Calculations on Ga12ZnNa4P10 (space group I-43m) with HSE yield a calculated VBM–CBM gap of 1.04 eV.
Calculations on Lu2BaO4 (space group Pnma) with r²SCAN yield a calculated VBM–CBM gap of 3.54 eV.
Calculations on Zn2In2RhVO9 (space group Cmcm) with r²SCAN yield a calculated VBM–CBM gap of 1.06 eV.
Calculations on CdAlSbSe (space group Pmn21) with r2SCAN+rVV10 yield a calculated VBM–CBM gap of 1.15 eV.
Calculations on Ga2ZnGeN4 (space group I-42m) with HSE yield a calculated VBM–CBM gap of 3.04 eV. Measurements on Ga2ZnGeN4 (alloy, P63mc) find a band gap of 3.02 eV.
Calculations on SiSeS (space group Pmmn) with HSE yield a calculated VBM–CBM gap of 1.48 eV.
With DD-RSH-CAM, we obtain for magnesium metasilicate (MgSiO3) (space group Pbcn) a calculated VBM–CBM gap of 9.12 eV. As measured, MgSiO3 (enstatite, Pbca) has a band gap of 8.8 eV (300 K, normal-incidence specular reflectance).
With r²SCAN, we obtain for Os3CaB2 (space group P6/mmm) a calculated VBM–CBM gap of 0.00 eV.
Calculations on Ta7AlO19 (space group C2/m) with HSE yield a calculated VBM–CBM gap of 4.18 eV.
With r²SCAN, we obtain for Ba4Pb2Mg11F34 (space group P-1) a calculated VBM–CBM gap of 6.44 eV.
With r2SCAN+D4, we obtain for As2Te (space group P-3m1) a calculated VBM–CBM gap of 0.00 eV.
With HSE, we obtain for TiCd2PbO6 (space group R3) a calculated VBM–CBM gap of 2.44 eV.
With HSEsol, we obtain for V2TiO6 (space group Amm2) a calculated VBM–CBM gap of 2.11 eV.
Calculations on Ag4AsPS6 (space group Cm) with TASK yield a calculated VBM–CBM gap of 2.17 eV.
Calculations on HfSnS3 (space group Pnma) with HSE06+D3 yield a calculated VBM–CBM gap of 1.41 eV.
With r²SCAN, we obtain for Ho2CuGe3 (space group P3m1) (remark: 4f levels left out) a calculated VBM–CBM gap of 0.00 eV.